crystal & symmetry & system & measured & theory & remark & result \\
\hline
In2PAs (11-20) surface & R-3m, #166 & 7.8 Å film & - & LDA & - & vacuum work function 4.93 eV \\
Si6Ge5Sn & P3m1, #156 & Mn_{Si} center (site 4 of 6), 1 in 18 & - & r2SCAN+rVV10 & doubtful: it includes the strain energy of another functional's geometry & energy of substitution 1.21 eV \\
PdNb2S6 & C2/m, #12 & two-dimensional (2D) nanosheet, 2 layers & - & LDA & - & average DOS within approximately ±0.2 eV of the Fermi level 0.159 states/eV per atom \\
alpha-quartz GeO2 & - & In_{Ge} center, 11.1% In & undoped GeO2 (hexagonal, quartz type, P3121): band gap 6.6 eV & PBE & - & calculated largest E_g near the Fermi energy 2.707 eV; calculated E_gap (HOMO-LUMO) 0.000 eV \\
PdTe2 (10-10) surface & P-3m1, #164 & 7.1 Å film & - & SevenNet-0 (machine-learned potential) & - & specific surface energy 0.13 J/m² \\
ScGaN2 & P3m1 & (11-20) surface, 6.7 Å film & - & LDA & - & VBM depth below vacuum 4.58 eV \\
half-Heusler TiPtGe & F-43m, #216 & Al_{Ge} center, 1 in 8 & - & LDA & doubtful & total spin magnetic moment of the cell 0.000 μB; highest spin moment of any atom 0.000 μB \\
BaFe2Al9 & P6/mmm, #191 & Mn_{Fe} center, 1 in 4 & - & PBEsol & - & average DOS within approximately ±0.4 eV of the Fermi level 0.588 states/eV per atom; spin polarization P close to the Fermi level -13.30 %; total spin magnetic moment of the cell 1.728 μB; highest spin moment of any atom 1.080 μB \\
SnGe2O6 & C2, #5 & - & - & HSE06 & - & calculated band gap E_g 4.42 eV \\
CdSiH6 & R-3, #148 & - & - & PBE & - & a-axis lattice constant 5.076 Å; unit-cell parameter c 12.45 Å \\
MnGaGe (100) surface & P4/nmm, #129 & 7.9 Å film & - & PBEsol & - & average DOS within approximately ±0.2 eV of the Fermi level 0.524 states/eV per atom; spin polarization P close to the Fermi level -13.14 %; highest spin moment of any atom 2.915 μB \\
theta-Al2O3 (100) surface & C2/m, #12 & 11.6 Å film & - & LDA & - & VBM depth below vacuum 7.16 eV \\
ZrSi3O8 & Cmmm, #65 & - & - & PBEsol & - & enthalpy of formation -2.81 eV per atom \\
1T-TiTe2 & P-3m1, #164 & two-dimensional (2D) nanosheet, 3 layers & TiTe2 (1T-CdI2 type, P-3m1): work function 5.5 eV ((001) face, very-low-energy electron diffraction) & LDA & - & vacuum work function 5.08 eV \\
zircon-type HfSiO4 (110) surface & - & 11.7 Å film & - & PBE & - & VBM depth below vacuum 7.87 eV \\
tolbachite (CuCl2) & - & two-dimensional (2D) nanosheet, 1 layer & - & PBE+D3(BJ) & - & VBM depth below vacuum 6.59 eV \\